Compound  Symmetry  Method  Remark  Formation energy from the elements [eV atom⁻¹]  measured
C1 Na1 Np1 O5  Pmn2₁  MACE-MPA-0 (machine-learned potential)  -  -2.39  formation enthalpy -1886 kJ/mol (298.15 K, solution calorimetry in 1.00 M HCl)
C8 Hf1 Si4 Ta1 W2  Cm  PET-MAD-S 1.6 (machine-learned potential)  -  -0.01  -
Cd2 Rh1 Y1 Zn2  Imm2  PET-OMat-S (machine-learned potential)  -  -0.28  -
Sc6GeSe2S3  C2/m  HSE06 hybrid DFT  doubtful: it includes the strain energy of another functional's geometry  -1.80  -
Co1 Hf4 P1  P4/mcc  SOGGA  doubtful: it includes the strain energy of another functional's geometry  -0.68  -
Ga2 La1 O6 Y1  R32  WC  -  -2.74  -
Ge2 Nb3  P4/mbm  DFT (PBEsol)  -  -0.51  -
Ag2 Se3 Si1  P2₁/c  DFT (PBEsol)  -  -0.23  -
Mo2 Zn1  P3̄m1  PET-MAD-S 1.6 (machine-learned potential)  -  0.03  -
In2 Pd1 Sc1  Cmcm  r2SCAN meta-GGA  -  -0.65  -
VTi3C3N  R3m  HSE06 hybrid DFT  doubtful: it includes the strain energy of another functional's geometry  -1.15  -
Ba1 O9 Pb2 Zr3  C2  r2SCAN meta-GGA  -  -3.05  -